{"compound": "ordered In₀.₅Al₀.₅As₀.₅Sb₀.₅", "space_group": "R3m, #160", "method": "DFT (PBEsol)", "electronic DOS in a window of about ±0.4 eV centered on the Fermi energy [states/eV per atom]": 0.428}
{"compound": "GeSb2Se4", "space_group": "R3m", "system": "neutral Sb vacancy (site 1 of 2), 28-atom cell", "method": "rev-vdW-DF2", "mean radial displacement of the defect's first coordination shell (positive outward) [Å]": -0.014, "maximum host-atom displacement [Å]": 0.160}
{"compound": "Ag₂Na₃Cl₅", "space_group": "Immm, #71", "system": "(010) slab, 8.3 Å thin film", "method": "DFT (PBEsol)", "E_vac − E_VBM [eV]": 5.1}
{"compound": "Cd3Zn2S3Se2", "space_group": "Cm", "system": "P substituting for S (next to 1 Cd and 3 Zn), 1 in 9", "method": "DFT (PBE)", "remark": "doubtful: it includes the strain energy of another functional's geometry", "energy of substitution [eV]": 2.3}
{"compound": "Mn₂P₂As₃Cl₃", "space_group": "P31m, #157", "method": "r2SCAN+rVV10", "remark": "doubtful: it includes the strain energy of another functional's geometry", "heat of formation [eV atom⁻¹]": -0.5}
{"compound": "rhombohedral tungsten disulphide", "system": "atomically thin sheet, thickness of 2 layers", "method": "DFT (r2SCAN)", "remark": "doubtful", "E_vac − E_VBM [eV]": 5.4, "observed": "WS2 (R3m): ionisation energy = 5.74 eV (film, 1 layer)"}
{"compound": "HgZn₃Cd₈S₂Se₁₀", "space_group": "P1, #1", "system": "Se-site As (As_{Se}) (site 4 of 10), 1 in every 10 substituted", "method": "DFT (r2SCAN)", "computed maximum bandgap in the neighbourhood of the Fermi energy [eV]": 0.815, "computed E_gap (HOMO-LUMO) [eV]": 0.000}
{"compound": "InGaSe2", "system": "sheet", "method": "PBE0@PBE", "E_vac − E_VBM [eV]": 6.7}
{"compound": "dinickel boride", "space_group": "I4/mcm, #140", "method": "DFT (PBE)", "electronic DOS in a window of about ±0.2 eV centered on the Fermi energy [states/eV per atom]": 0.629}
{"compound": "Cd₂MgCl₆", "space_group": "P-31m, #162", "system": "atomically thin sheet, thickness of 2 layers", "method": "r2SCAN+D3(BJ)", "electron affinity [eV]": 3.6}
{"compound": "rock-salt sodium hydride", "system": "(110) slab, 8.5 Å thin film", "method": "hybrid DFT (HSE06)", "electron affinity [eV]": 1.1}
{"compound": "Al₅GaN₆", "space_group": "P3m1, #156", "system": "neutral Al-on-Ga antisite defect (Al_{Ga}), relative to the pure elements, supercell of 48 atoms", "method": "DFT (PBE)", "remark": "doubtful: it includes the strain energy of another functional's geometry", "ΔE_f [eV]": -2.0}
{"compound": "Na4OBr2", "space_group": "I4/mmm", "system": "F substituting for O, 1 in 5", "method": "DFT (PBE)", "energy of substitution [eV]": -0.8}
{"compound": "Ga₂Cd₃GeO₈", "space_group": "Cm, #8", "method": "DFT (PBE)", "CBM effective mass [m_e]": 0.13}
{"compound": "Mg3ZnSe2S2", "space_group": "P4/mmm", "method": "PBE+D3", "remark": "doubtful", "electronic DOS in a window of about ±0.4 eV centered on the Fermi energy [states/eV per atom]": 0.045}
{"compound": "ordered Zn₀.₅Cd₀.₅Se₀.₇₅Te₀.₂₅", "space_group": "P3m1, #156", "method": "r2SCAN+D3(BJ)", "computed maximum bandgap in the neighbourhood of the Fermi energy [eV]": 1.056, "computed E_gap (HOMO-LUMO) [eV]": 1.056}
{"compound": "Cu3NbSe2S2", "space_group": "Cmm2", "system": "neutral Nb vacancy, 32-atom cell", "method": "SCAN", "total spin moment m_s of the cell [μ_B]": 1, "largest single-site spin moment (m_max) [μ_B]": 0.155}
{"compound": "Fe₃InO₆", "space_group": "R3, #146", "system": "neutral O-site vacancy (V_{O}) (site 2 of 2), relative to the pure elements, supercell of 40 atoms", "method": "DFT (PBEsol)", "ΔE_f [eV]": 3.2}
{"compound": "ordered Hf₀.₄Zr₀.₆S₂", "system": "S-site Cl (Cl_{S}) (site 2 of 5) in a sheet, 1 in every 20 substituted", "method": "DFT (PBE)", "electron work function [eV]": 5.2}
{"compound": "AlGaInP₃", "space_group": "P3m1, #156", "system": "(11-20) slab, 5.9 Å thin film", "method": "DFT (PBE)", "remark": "doubtful: it includes the strain energy of another functional's geometry", "specific surface energy [J/m²]": 0.8}
{"compound": "Sn₄Ge₅Si₅", "space_group": "P1, #1", "system": "neutral interstitial Li (Liᵢ), simulation box of 28 atoms", "method": "DFT (PBEsol)", "remark": "doubtful", "electronic DOS in a window of about ±0.4 eV centered on the Fermi energy [states/eV per atom]": 0.162}
{"compound": "dihafnium sulfide", "space_group": "P6₃/mmc, #194", "system": "(10-10) slab, 11.7 Å thin film", "method": "vdW-DF-cx", "electronic DOS in a window of about ±0.2 eV centered on the Fermi energy [states/eV per atom]": 0.729}
{"compound": "SnCdSrH₂", "space_group": "P3m1, #156", "system": "(11-20) slab, 14.2 Å thin film", "method": "hybrid DFT (HSE06)", "computed electronic band gap [eV]": 0.6}
{"compound": "ordered TaGa₀.₅Al₀.₅", "space_group": "Pmmm, #47", "method": "DFT (PBEsol)", "volume [A^3/atom]": 16}
{"compound": "ullmannite-type PdSbS", "space_group": "P213", "system": "Ge substituting for Sb, 1 in 8", "method": "PET-OMAD-S (machine-learned potential)", "energy of substitution [eV]": -0.2}
{"compound": "ordered W₀.₅Mo₀.₅Se₀.₅Te₁.₅", "space_group": "P3m1, #156", "system": "Te-site Bi (Bi_{Te}) (site 1 of 3), 1 in every 12 substituted", "method": "MACE-MPA-0 (machine-learned potential)", "remark": "doubtful: it includes the strain energy of another functional's geometry", "energy of substitution [eV]": 1.2}
{"compound": "MoN", "space_group": "P63/mmc", "system": "(10-10) surface, 9.9 Å film", "method": "r2SCAN+rVV10", "remark": "doubtful: it includes the strain energy of another functional's geometry", "specific surface energy [J/m²]": 2.5}
{"compound": "BiSc₂O₄Br", "space_group": "P4/mmm, #123", "method": "DFT (r2SCAN)", "remark": "doubtful: it includes the strain energy of another functional's geometry", "heat of formation [eV atom⁻¹]": -2.6}
{"compound": "AlBN₂", "space_group": "P3m1, #156", "system": "(11-20) slab, 7.2 Å thin film", "method": "vdW-DF", "electron affinity [eV]": 2.6}
{"compound": "Bi₂MnSe₂Te₂", "space_group": "R-3m, #166", "system": "neutral Se-site vacancy (V_{Se}), simulation box of 28 atoms", "method": "PBE+D3(BJ)", "mean radial displacement of the defect's first coordination shell (positive outward) [Å]": -0.017, "maximum host-atom displacement [Å]": 0.184}
{"compound": "TaWS4", "space_group": "P-6m2", "system": "La substituting for Ta, 1 in 4", "method": "r2SCAN+D3(BJ)", "unit-cell parameter a [Å]": 3.335, "c-axis lattice parameter [Å]": 12.32, "mean dopant-site bond length (CN = 6) [Å]": 2.680, "lattice volume change on a per-atom basis [%]": 5.859}
{"compound": "ordered In₀.₇₅Ga₀.₂₅P", "space_group": "P-43m, #215", "method": "DFT (PBE)", "mass per unit volume [g cm⁻³]": 4.470, "average nearest-neighbor distance [Å]": 2.478, "unit-cell parameter a [Å]": 5.847, "avg. distance from In to its 4 NNs [Å]": 2.570, "avg. distance from Ga to its 4 NNs [Å]": 2.422}